{"formula": "La4Ir3Sn", "sg": "Pmm2", "case": "at 3 GPa", "xc": "PET-OMAD-S (machine-learned potential)", "remark": "doubtful: it relaxed to a cell whose proportions differ from the given one's by over 8%", "volume per atom [Å3/atom]": 24}
{"formula": "MnCo7", "sg": "Fm-3m", "xc": "SevenNet-l3i5 (machine-learned potential)", "volume per atom [Å3/atom]": 10}
{"formula": "Cr2Pd3Pt5", "sg": "Pm", "case": "spins ferromagnetic", "xc": "r²SCAN+rVV10", "volume per atom [Å3/atom]": 15}
{"formula": "rhombohedral Ge4S2SeTe", "sg": "R3m", "case": "R3m configuration, 30% heteroatomic pairs", "xc": "PBEsol", "remark": "doubtful: it relaxed to a cell whose proportions differ from the given one's by over 8%", "volume per atom [Å3/atom]": 22}
{"formula": "monoclinic Al2CdO4", "sg": "P21/m", "xc": "r2SCAN", "volume per atom [Å3/atom]": 10}
{"formula": "orthorhombic GeSnC", "sg": "Imma", "xc": "PBEsol", "volume per atom [Å3/atom]": 19}
{"formula": "rhombohedral InPd6", "sg": "R-3", "xc": "HSE06", "volume per atom [Å3/atom]": 16}
{"formula": "rhombohedral GaV2C", "sg": "R-3m", "xc": "vdW-DF3-opt1", "volume per atom [Å3/atom]": 12}
{"formula": "tetragonal PbAlBa2S6", "sg": "P4/mmm", "xc": "BLYP", "volume per atom [Å3/atom]": 28}
{"formula": "trigonal PtTe2O6F2", "sg": "P-3", "xc": "r²SCAN+rVV10", "volume per atom [Å3/atom]": 14}
{"formula": "rhombohedral MgGeO3", "sg": "R3", "case": "(0001)-plane biaxial strain: -1.2%", "xc": "PET-OMAD-S+D3(BJ) (machine-learned potential)", "volume per atom [Å3/atom]": 9, "experimental value": "unstrained MgGeO3 (C2/c): volume = 10.88 Å³/atom (293 K, diffraction)"}
{"formula": "orthorhombic Al3TiHf4", "sg": "Fmmm", "case": "(001)-plane biaxial strain: +4.5%", "xc": "CHGNet 0.3.0 (machine-learned potential)", "volume per atom [Å3/atom]": 20}
{"formula": "hexagonal ZnZr6Sb2", "sg": "P-62m", "case": "external pressure of 3 GPa", "xc": "vdW-DF2", "volume per atom [Å3/atom]": 23}
{"formula": "tetragonal Al5CoWTi3", "sg": "P4mm", "xc": "r2SCAN", "volume per atom [Å3/atom]": 15}
{"formula": "triclinic C3H5NTe2", "sg": "P-1", "case": "external pressure of 2 GPa", "xc": "r²SCAN+D3(BJ)", "volume per atom [Å3/atom]": 13}
{"formula": "MgRhZn2O6", "sg": "R3", "case": "at 5 GPa", "xc": "PET-OMat-S (machine-learned potential)", "volume per atom [Å3/atom]": 10}
{"formula": "rhombohedral TiCuNS", "sg": "R-3m", "case": "external pressure of 4 GPa", "xc": "PBEsol", "volume per atom [Å3/atom]": 12}
{"formula": "rhombohedral CoTi3S6", "sg": "R3", "case": "R3 configuration, 50% heteroatomic pairs", "xc": "PBEsol", "volume per atom [Å3/atom]": 16}
{"formula": "monoclinic NbInS3", "sg": "P21/m", "case": "(100)-plane biaxial strain: -0.5%", "xc": "r²SCAN+D3(BJ)", "volume per atom [Å3/atom]": 19}
{"formula": "monoclinic SnCu2Te3", "sg": "Cc", "case": "uniaxially strained by -2% along [001]", "xc": "PBEsol", "volume per atom [Å3/atom]": 28}
{"formula": "trigonal ZrCdF6", "sg": "P-31c", "xc": "SevenNet-l3i5 (machine-learned potential)", "volume per atom [Å3/atom]": 18}
{"formula": "Fe3AlGe2", "sg": "P6/mmm", "case": "spins ferromagnetic", "xc": "PBEsol", "volume per atom [Å3/atom]": 14}
{"formula": "rhombohedral In2AgAu2Pd", "sg": "R3m", "xc": "PET-OMat-S (machine-learned potential)", "volume per atom [Å3/atom]": 22}
{"formula": "A15 V3Si", "xc": "MACE-MPA-0 (machine-learned potential)", "volume per atom [Å3/atom]": 13, "experimental value": "volume = 13.15 Å³/atom (diffraction)"}
{"formula": "Hf2Ti2BiSb", "sg": "I4mm", "xc": "PBEsol", "volume per atom [Å3/atom]": 20}
{"formula": "Sc3CuO", "sg": "Cmcm", "case": "at 4.5 GPa", "xc": "r2SCAN", "volume per atom [Å3/atom]": 16}
{"formula": "cubic Co3Zr", "sg": "Pm-3m", "xc": "r2SCAN", "volume per atom [Å3/atom]": 13}
{"formula": "monoclinic C24H20O4", "sg": "P21/c", "case": "external pressure of 2 GPa", "xc": "rVV10", "volume per atom [Å3/atom]": 8, "experimental value": "C24H20O4 (P21/c) at ambient pressure: volume = 9.59 Å³/atom (270 K, diffraction)"}
{"formula": "AgInSb", "sg": "I4mm", "xc": "r²SCAN+SOC", "volume per atom [Å3/atom]": 24}
{"formula": "Ag3HfBr7", "sg": "Cm", "xc": "PBEsol", "volume per atom [Å3/atom]": 32}
{"formula": "tetragonal Ni4PtPd2Mn", "sg": "P4/mmm", "xc": "OFR2", "volume per atom [Å3/atom]": 13}
{"formula": "monoclinic Pt3Fe8Pd", "sg": "P2/m", "xc": "HISS", "remark": "doubtful: the cell isn't fully relaxed", "volume per atom [Å3/atom]": 14}